crystal; space group; case; theory; remark; result; measured
γ-Ag2WO4; Fd-3m, No. 227; -; revPBE; -; theoretical energy gap 1.76 eV; band gap 3.21 eV (powder, diffuse reflectance)
thortveitite-type Mn2P2O7; -; -; r2SCAN+D3; D3 may have made this false; "cell parameter a 6.614 angstrom; b-axis length 8.532 angstrom; c 4.529 angstrom; crystallographic angle β 102.64 degrees"; a = 6.62, b = 8.578, c = 4.538 Å (powder, 296 K, X-ray diffraction, on the paper's own axes)
spinel FeCr2S4; -; -; BEEF-vdW; -; "spin magnetic moment of Fe 3.10 Bohr magnetons; spin magnetic moment of Cr 2.69 Bohr magnetons"; ordered moment 3.69 μB (for Fe, 4 K, neutron powder diffraction), ordered moment 2.64 μB (cubic spinel, for Cr, 4 K, neutron powder diffraction)
rock-salt GdN; -; -; DFT (LDA); -; enthalpy of formation -1.90 eV/atom; formation enthalpy -331 kJ/mol, or -1.72 eV/atom (rock salt)
LaTe3; Cmcm, No. 63; -; DFT (LDA); -; enthalpy of formation -1.10 eV/atom; -
2H-SnS2; -; -; B3LYP; "it relaxed far from the starting structure; without LO-TO splitting"; top zone-centre optical mode 340 cm^-1; highest zone-centre phonon 339 cm⁻¹ (single crystal, room-temperature far-infrared reflectivity)
TbMnO3; Pnma, No. 62; -; optB86b-vdW; "in its own antiferromagnetic order; 4f moments left out"; total magnetic moment per atom 0.00 μB per atom; -
PbFe12O19; P63/mmc, No. 194; on the r2SCAN+U structure; CAM-B3LYP; -; theoretical energy gap 5.84 eV; band gap 2.3 eV (n-type electrode)
cryolite (Na3AlF6); -; -; DFT-r2SCAN; -; average volume per atom 11.5 A^3/atom; volume 11.75 Å³/atom (diffraction)
Cs2SnP2Se6; P21/c, No. 14; -; DFT-PBEsol; -; "cell parameter a 10.122 angstrom; b-axis length 12.963 angstrom; c 10.882 angstrom; crystallographic angle β 94.17 degrees"; -
TmPO4; I41/amd; -; optB86b-vdW; -; bulk modulus K 158 GPa; bulk modulus 144 GPa (zircon, 300 K, high-pressure XRD)
Cr2SiO4; Fddd, No. 70; -; B3LYP; -; "cell parameter a 5.703 angstrom; b-axis length 10.274 angstrom; c 11.166 angstrom"; a = 5.701, b = 9.585, c = 11.165 Å (diffraction, on the paper's own axes)